C8H6O4 (P-1): theory against experiment

Volume: calculated: r²SCAN+rVV10 9.081 Å³/atom; PET-OMAD-S+D3(BJ) (machine-learned potential) 9.186 Å³/atom; rev-vdW-DF2 9.386 Å³/atom; HSE06+D3(BJ) 9.636 Å³/atom; r²SCAN+D3(BJ) 9.232 Å³/atom; rVV10 9.286 Å³/atom | expt.: 9.85 Å³/atom (298 K, diffraction)